Benchmark for Pb2Pd(SeO3)2Cl2 (P21/c)

### Band gap
| source | value | notes |
|---|---|---|
| HSE06 hybrid DFT | 3.02 eV | calculated |
| r2SCAN meta-GGA | 1.85 eV | calculated |
| measured | 1.96 eV | powder, diffuse reflectance absorption edge |